Computed values

F3 I1 Sn2 in No. 164 / DFT-HSE06 / volume: 27.5 Å³/atom; vs experiment: F3 I1 Sn2 (Cmcm): volume 22.97 Å³/atom (diffraction)
Ba1 I6 Th1 in No. 51 / DFT-r2SCAN / volume: 42.6 Å³/atom
CoVO4 in Imma, no spin / r2SCAN+U / volume: 9.4 Å³/atom
hexagonal antiperovskite Cs3AuO / DFT-PBE / volume: 40.9 Å³/atom; vs experiment: volume 37.49 Å³/atom (diffraction)
Li4 O4 Zr1 in No. 215 / r2SCANh / volume: 10.2 Å³/atom
Mn1 O4 Sc1 Ti1 in No. 15 / r2SCAN+U+rVV10 / volume: 11.9 Å³/atom
F2 Hg4 Se1 in No. 42 / r2SCAN+D4 / volume: 21.8 Å³/atom
Ag2 Cl6 Li1 Ti1 in No. 12 / r2SCAN+U+rVV10 / volume: 22.0 Å³/atom
LiH2PO4 in Fdd2 / DFT-HSE06 / volume: 11.4 Å³/atom; vs experiment: LiH2PO4 (Pna21): volume 10.29 Å³/atom (diffraction)
Br1 Cl1 K2 in No. 141 / HSEsol / volume: 32.8 Å³/atom
NaMn2CrO6 in Cm / r2SCAN+rVV10 / volume: 11.8 Å³/atom
Cu1 Sn3 Zr5 in No. 193 / DFT-r2SCAN / volume: 21.1 Å³/atom
Cs1 F5 H4 in No. 88 / DFT-r2SCAN / volume: 15.5 Å³/atom
Sb1 Se2 Tl1 in No. 38 / r2SCAN+rVV10 / volume: 28.2 Å³/atom; vs experiment: Sb1 Se2 Tl1 (Cmmm): volume 28.21 Å³/atom (diffraction)
Na2ICl3 in C2/m / DFT-r2SCAN / volume: 27.1 Å³/atom
Al3 Fe1 O6 in No. 7 / r2SCAN+U / volume: 8.9 Å³/atom
LaNiSiH in P4/nmm / DFT-r2SCAN / volume: 16.1 Å³/atom
Cr2 Ir2 O12 Sr3 in No. 224 / DFT-r2SCAN / volume: 12.0 Å³/atom
Mg1 O4 Ti1 Zn1 in No. 95 / DFT-r2SCAN / volume: 10.6 Å³/atom
RbSnIO6 in P312 / DFT-PBE / volume: 17.9 Å³/atom
S3 Y2 in No. 62 / r2SCAN+rVV10 / volume: 21.4 Å³/atom; vs experiment: S3 Y2 (P21/m): volume 23.57 Å³/atom (293 K, diffraction)
NaFeGe2O6 in C2/c / r2SCAN+U / volume: 11.8 Å³/atom
As1 Br1 Cl4 Cs2 in No. 8 / r2SCAN+rVV10 / volume: 34.3 Å³/atom
C2 N2 Zn1 in No. 215 / DFT-r2SCAN / volume: 20.4 Å³/atom
F4 Pb1 in No. 141 / DFT-r2SCAN / volume: 13.2 Å³/atom; vs experiment: F4 Pb1 (I4/mmm): volume 14.48 Å³/atom (diffraction)
O42 Pb25 in No. 8, nonmagnetic calculation / r2SCAN+rVV10 / volume: 16.8 Å³/atom
ThSnI in P4/nmm / DFT-r2SCAN / volume: 32.6 Å³/atom
Eu1 O1 Pb1 Sr2 in No. 123 / r2SCAN+rVV10 / volume: 26.6 Å³/atom
Bi1 Sn1 Y2 Zn1 in No. 194 / DFT-r2SCAN / volume: 26.5 Å³/atom
C7H12N2Cl2 in No. 63 / r2SCAN+D4 / volume: 10.5 Å³/atom
Fe2 Na1 O4 in No. 2 / r2SCAN+U / volume: 11.9 Å³/atom
EuAuGe in P-6m2 / DFT-r2SCAN / volume: 23.0 Å³/atom; vs experiment: EuAuGe (Imm2): volume 22.27 Å³/atom (diffraction)